Calculated properties

Compound  Symmetry  System  Method  Remark  net spin moment [Bohr magnetons per atom]  experiment
Co3N  P6322  -  MS1  -  0.79  -
orthorhombic Co3 Ta1  Fmmm  -  LAK  -  0.84  -
trigonal Ca1 Ir1 O6 Rh1  P312  on the lattice of BaIrRhO6  MS-PBEl  -  0.23  -
tetragonal Ga1 Ge1 Mn1  P4/nmm  +2.25% shear strain between [110] and [001]  r2SCAN meta-GGA  -  1.03  unstrained Ga1 Ge1 Mn1 (P4/nmm): saturation moment per atom = 0.5533 μB (4.2 K, saturation magnetization)
orthorhombic Al1 Co3 W2  Cmmm  on the lattice of Ti2Co3Al  r2SCAN meta-GGA  -  0.90  -
tetragonal manganese aluminum (MnAl)  P4/mmm  at 10 GPa  BEEF-vdW  -  0.91  -
PtNi5  P4/mmm  on the lattice of CoNi5  WC  -  0.55  -
tetragonal Co1 Ga1 Ir2  P4/mmm  -  OFR2  not the ground state  0.37  -
trigonal Re1 S3 Te1 V1  P3m1  -  rVV10  -  0.13  -
monoclinic CuC4N2H4Cl2  C2/m  at 6 GPa  vdW-DF2  -  0.08  -
Sc4HfTiIn6  I4/mmm  +0.75% biaxial strain in the (001) plane  DFT (PBEsol)  doubtful: two programs disagree under PBEsol  0.13  -
trigonal F1 Ru1 Se1  P3m1  -  r2SCAN-L  -  0.33  -
hexagonal FeGe  P6/mmm  -  DFT (PBEsol)  -  0.64  FeGe (cubic B20, P213): saturation moment per atom = 0.5 μB
monoclinic Mn1 S4 Sn1  P2/m  -  r2SCAN meta-GGA  -  0.50  -
TiAu2  I4/mmm  -  DFT (PBEsol)  doubtful: it relaxed to a cell whose proportions differ from the given one's by over 8%  0.10  -
Cd2MnS3  P63mc  -  r2SCANh  not the ground state  0.83  -
rhombohedral C1 Co1 V2  R3m  -  r2SCAN meta-GGA  -  0.25  -
orthorhombic Au1 Eu1 Mg2  Cmcm  -  HSEsol  -  1.79  -
L12-ordered Fe3Pt  -  -  r2SCAN+rVV10  -  2.34  saturation moment per atom = 2.2 μB (Cu3Au (L1_2) type, ordered, extrapolated to 0 K, magnetization)
tetragonal Fe1 Rh2 Ta1  P4/mmm  on the lattice of TaRuRh2  HSE06 hybrid DFT  -  0.67  -
orthorhombic Cd1 Mn1 S2  Pmm2  -  r2SCAN+rVV10  not the ground state  1.25  -
B2 CoFe  Pm-3m  -  DFT-LDA  -  2.17  saturation moment per atom = 2.5 μB (0 K)
MnCo5Ni2  I4/mmm  on the lattice of MnCo5Pt2  HSE06 hybrid DFT  -  2.00  -
GdLaON  P2/m  -  WC  -  1.72  -